First-principles data

Compound, Space group, observed, Theory, Remark, Formation energy [eV per atom]
defect chalcopyrite cadmium indium telluride, -, -, RPBE, -, -0.42
livingstonite (HgSb₄S₈), -, -, BLYP, it relaxed far from the starting structure, -0.19
B2 LaMg, Pm-3m, formation enthalpy -17.991 kJ/mol (298 K), HSEsol, -, -0.15
europium oxysulfate (Eu₂O₂(SO₄)), #15, -, optB88-vdW, -, -2.56
Ni2ZrSn, Fm-3m, -, r²SCAN, -, -0.49
Cs1 Er1 Se3 Zn1, #63, -, optB86b-vdW, -, -1.46
osmium digermanide (OsGe₂), #12, -, B3LYP, -, -0.02
scheelite-type barium tungsten oxide, -, formation enthalpy -407.7 kcal/mol (298 K), SCAN, -, -2.88
KLuW2O8, C2/c, -, B3LYP, -, -2.75
wurtzite zinc monoxide, #186, "formation enthalpy -350.5 kJ/mol (hexagonal, 298 K)", HSE06, -, -1.53
alpha-BeCl2, Ibam, formation enthalpy -1.71 eV/atom (SiS2 type), r²SCAN, -, -1.64
delafossite LaCuO₂, -, -, rev-vdW-DF2, -, -2.44
Cs3Sb2Br9, P-3m1, -, revPBE, -, -1.21
Ba1 O5 Tm2 Zn1, #62, -, B3LYP, -, -3.17
B6 Na3 O13 V1, #19, -, HSE06+D3, -, -2.48
alpha-hexaboron monoxide, -, -, PBE0, -, -0.74
Al2 Li3, #166, -, r2SCAN+D3, -, -0.20
tetragonal potassium tetrahydridoborate, -, "KBH4 (Fm-3m): formation enthalpy -226.9 kJ/mol (single crystal, 298.15 K)", GGA-PBEsol, -, -0.40
tetragonal AGS, -, "formation enthalpy -302.8 kJ/mol (298 K, EMF)", vdW-DF-cx, -, -0.51
diantimony pentoxide (Sb₂O₅), #15, formation enthalpy -230 kcal/mol (291 K), r²SCAN, -, -1.40
ordered In₀.₅Al₀.₅P, #122, -, revTPSS, -, -0.38
copper(I) chromite (CuCrO₂), #166, "formation enthalpy -670.8 kJ/mol (delafossite 3R, powder, 298 K, third-law analysis of literature emf data with measured heat capacity)", MS2, -, -1.65
dilithium tetraborate (Li₂B₄O₇), #110, formation enthalpy -804 kcal/mol (298 K), PBE+D3, -, -2.45
half-Heusler TiPtSn, #216, -, "r2SCAN, corrected for spin-orbit coupling", -, -0.93
FeB-type YNi, -, -, HSE06+D3, -, -0.43
paraelectric SbSI, Pnma, "SbSI (phase not stated): formation enthalpy -25.4 kcal/mol, or -0.367 eV/atom (vapour pressure measurement)", r2SCAN+rVV10, -, -0.38
rock-salt SrS, Fm-3m, "formation enthalpy -473 kJ/mol, or -2.45 eV/atom (298 K)", revPBE, -, -2.10
cubic caesium lead chloride, #221, -, revPBE+D3, -, -1.67
Ni2TiSn, Fm-3m, "formation enthalpy -187 kJ/mol (298 K, direct reaction calorimetry)", "PET-OMat (a learned potential that was trained on PBE), at its own relaxed structure and not DFT's", -, -0.45
URu2Si2, I4/mmm, -, r2SCAN0, -, -1.28
zinc hexathiohypodiphosphate (Zn₂P₂S₆), #12, -, revPBE, it relaxed far from the starting structure, -0.38
zinc orthosilicate (Zn₂SiO₄), #148, "formation enthalpy -1636.5 kJ/mol (willemite, 298 K)", revPBE, -, -1.91